{"formula": "Na6TiCrO7 (sodium titanium chromium oxide)", "sg": "Pc, #7", "xc": "PBE+U", "maximum local spin moment [μ_B]": 1.940}
{"formula": "Na3Cr2CoO6 (sodium chromium cobalt oxide)", "sg": "C2/m, #12", "xc": "r²SCAN", "maximum local spin moment [μ_B]": 2.850}
{"formula": "CrBr2 (chromium bromide)", "sg": "P-1, #2", "xc": "TASK", "maximum local spin moment [μ_B]": 3.611}
{"formula": "Li3V3ZnO8 (lithium vanadium zinc oxide)", "sg": "C2/m, #12", "xc": "r²SCAN", "maximum local spin moment [μ_B]": 1.380}
{"formula": "CdCoF4 (cadmium cobalt fluoride)", "sg": "P4/mmm, #123", "xc": "LDA+U", "maximum local spin moment [μ_B]": 2.777}
{"formula": "EuNi2As2 (europium nickel arsenide)", "sg": "I4/mmm, #139", "case": "-0.8% biaxial strain in the (001) plane", "xc": "GGA-PBE", "maximum local spin moment [μ_B]": 6.471, "strain energy per atom [meV/atom]": 1.018, "mean in-plane stress (negative in compression) [GPa]": -1.093}
{"formula": "RhCu2 intermetallic", "sg": "I4/mmm, #139", "xc": "LDA", "remark": "doubtful", "maximum local spin moment [μ_B]": 0.000}
{"formula": "Pb2TiRuO6 (lead titanium ruthenium oxide)", "sg": "Pmm2, #25", "xc": "AM05", "maximum local spin moment [μ_B]": 0.436}
{"formula": "FeF2 (iron fluoride)", "sg": "P42/mnm, #136", "xc": "PBE+U", "maximum local spin moment [μ_B]": 3.642, "expt.": "ordered moment 4.05 μB (rutile, powder, for Fe, neutron diffraction)"}
{"formula": "cubic ReK2Br6", "case": "-2% biaxial strain in the (111) plane", "xc": "GGA-PBE", "remark": "not the ground state", "maximum local spin moment [μ_B]": 1.928, "strain energy per atom [meV/atom]": 2.039, "mean in-plane stress (negative in compression) [GPa]": -0.518}
{"formula": "NiPS3", "sg": "C2/m, #12", "xc": "GGA-PBE", "maximum local spin moment [μ_B]": 1.128, "expt.": "ordered moment 1.05 μB (monoclinic layered honeycomb, for Ni, quoted from earlier experiment)"}
{"formula": "MnNBr", "sg": "P-6m2, #187", "case": "at 4 GPa", "xc": "LDA", "remark": "not the ground state", "maximum local spin moment [μ_B]": 4.637}
{"formula": "MnZn3Fe8O16 (manganese zinc iron oxide)", "sg": "P-4m2, #115", "xc": "PBE+U", "maximum local spin moment [μ_B]": 4.470}
{"formula": "MnFeAuAl intermetallic", "sg": "F-43m, #216", "case": "on the lattice of MnFeNiAl", "xc": "HSE", "maximum local spin moment [μ_B]": 3.489}
{"formula": "NaNdOS", "sg": "P4/nmm, #129", "xc": "GGA-PBEsol", "maximum local spin moment [μ_B]": 2.865}
{"formula": "MoVSe3S", "sg": "P3m1, #156", "case": "on the lattice of WMoSe3S", "xc": "r²SCAN+rVV10", "maximum local spin moment [μ_B]": 0.983}